Simulation summary

According to optB88-vdW, monoclinic Ta6O in C2/m ((001) plane strained biaxially by +2.4%, remaining dimensions unchanged) has a density of states N(E) averaged over approximately E_F ± 0.2 eV of 0.554 states/eV per atom. According to DFT (LDA), K2AuCuTe2 in C2/m has a ΔE_f of -0.54 eV atom⁻¹. According to DD-PBE0, rhombohedral Al4BAs5 in R3m has a calculated E_g^dir of 0.978 eV. At the DFT-PBEsol level, monoclinic Na2SnZrS4 in P2/m shows a bulk modulus B_0 of 45 GPa. According to DFT-r2SCAN, 2H delafossite CuAlO2 ((11-20) biaxial strain, ε = -2.4%) has a unit-cell edge length a of 2.804 angstrom, a cell length c of 11.02 angstrom, a D_calc of 5.318 g/cm^3, a mean nearest-neighbour (NN) spacing of 1.828 angstrom, a smallest first-neighbour distance of oxygen of 1.818 angstrom and a maximum first-shell O–neighbour separation r_max of 1.898 angstrom. In experiments on unstrained CuAlO2 (P63/mmc), a = 2.858, c = 11.293 Å (diffraction). In experiments on unstrained CuAlO2 (delafossite, R-3m), the density is 5.06 g/cm³. At the DFT-PBEsol level, tetragonal ordered SnS0.2Se0.8 in I4/mmm shows a ΔE_f of -0.45 eV atom⁻¹. At the DFT-HSE06 level, monoclinic Ru2As3Bi in Pm shows an average volume per atom of 18.2 Å^3/atom. At the DFT-r2SCAN level, tetragonal BaNiZnAs2 in I-4m2 shows a D_calc of 6.438 g/cm^3, a mean nearest-neighbour (NN) spacing of 2.643 angstrom, a unit-cell edge length a of 4.089 angstrom, a cell length c of 12.69 angstrom and an average distance from the Ni site to its 4 nearest neighbors of 2.450 angstrom.